According to optB86b-vdW, CaK2H2I2 (space group I4/mmm, No. 139) has a formation energy of -1.0 eV per atom.
At the GGA-PBEsol level, cesium potassium lanthanum oxide (CsKLa2O4) (space group C2/m, No. 12) shows a formation energy of -2.6 eV per atom.
At the r²SCAN level, lithium rhodium beryllium phosphide (LiRh6BeP3) (space group P-6m2, No. 187) shows a formation energy of -0.7 eV per atom.
At the r²SCAN+rVV10 level, CrB-type AlHf shows a formation energy of -0.5 eV per atom. Experiment gives it a formation enthalpy of -79.79 kJ/mol (direct synthesis calorimetry).
At the GGA-PBEsol level, thallium barium bismuth oxide (TlBa2BiO6) (space group Fm-3m, No. 225) shows a formation energy of -1.7 eV per atom.
At the r²SCAN+rVV10 level, MnNa2SbCl (space group P4/nmm, No. 129) shows a formation energy of -1.1 eV per atom.
According to r²SCAN, yttrium titanium molybdenum oxide (Y2Ti3MoO12) (space group P-1, No. 2) has a formation energy of -3.3 eV per atom.
At the GGA-PBEsol level, rubidium cadmium antimonide (RbCd2Sb2) (space group I4/mmm, No. 139) shows a formation energy of -0.2 eV per atom.
According to r²SCAN, KIO3 (space group P21/m, No. 11) has a formation energy of -1.0 eV per atom. In the lab, it shows a formation enthalpy of -508.2 kJ/mol (monoclinic, 298 K).
According to r²SCAN, vacancy-ordered double perovskite PtCs2Cl6 (space group Fm-3m, No. 225) has a formation energy of -1.5 eV per atom.
According to r²SCAN+rVV10, the Zr-Hg compound ZrHg2 (space group I4/mmm, No. 139) has a formation energy of -0.2 eV per atom.
According to r²SCAN+rVV10, Ca2ZnN (space group Cmcm) has a formation energy of -0.7 eV per atom.